* Nb15OsB16 (space group Cmm2): DFT-r2SCAN atomic volume 11.3 Å3/atom
* Pb₂TeO₅ (space group C2/c, monoclinic), neutral V_Pb: DFT-r2SCAN M_tot(with vacancy) − M_tot(pristine) 0.00 μB
* CrNi6Zn (space group P4/mmm): DFT-r2SCAN atomic volume 10.9 Å3/atom
* In₅Pd₂Sr (space group Immm, orthorhombic), neutral V_In: DFT-r2SCAN M_tot(with vacancy) − M_tot(pristine) 0.00 μB
* CdPd₂ (space group Pnma, orthorhombic): DFT-r2SCAN atomic volume 16.2 Å3/atom
* KScHBP2O9 (space group P-1): DFT-r2SCAN optical dielectric constant calculated with r2SCAN 2.64
* lisiguangite (PtCuBiS₃): r2SCAN+rVV10 net magnetization 0.00 μB per atom
* NbCuTe₂ (space group P2₁/m, monoclinic): r2SCAN+rVV10, for its lowest face surface energy 0.40 J m-2, Φ 4.62 eV
* ilmenite cobalt titanium trioxide: DFT-r2SCAN B0 197 GPa
* MnCaB₂O₅ (space group P2₁/c, monoclinic): r2SCAN+U net magnetization 0.00 μB per atom
* ilmenite-type MgGeO3 (space group R-3): DFT-HSE06 (remark: without LO-TO splitting) highest-frequency Γ mode without LO–TO splitting 724 cm⁻¹; vs expt.: highest zone-centre phonon 719 cm⁻¹ (powder, 293 K, Raman spectroscopy)
* ilmenite-type VCuO₃ (space group R-3, rhombohedral), neutral Vac_O, oxygen chemical potential at its upper limit: DFT-r2SCAN E_form 3.87 eV
* ordered Cd₀.₂Zn₀.₈Se (space group R3m, rhombohedral): G0W0 with spin-orbit coupling theoretical energy band gap 2.10 eV; vs expt.: Cd0.2Zn0.8Se (alloy, zincblende, F-43m): band gap 2.37 eV (film, 300 K, spectroscopic ellipsometry)
* Lu₄Ba₃O₉ (01-15) surface (space group R32, rhombohedral): DFT-r2SCAN specific surface energy 1.11 J m-2
* GaHf₂₄Ge₁₅ (space group Imm2, orthorhombic): DFT-r2SCAN B0 141 GPa
* Ir₃W₂B₅ (space group Imm2, orthorhombic): DFT-r2SCAN density 15.59 g/cc, ΔE vs. competing phases -42 meV atom⁻¹, cohesive energy Ec 7.20 eV per atom, total density of states (TDOS) at EF 0.27 per eV per atom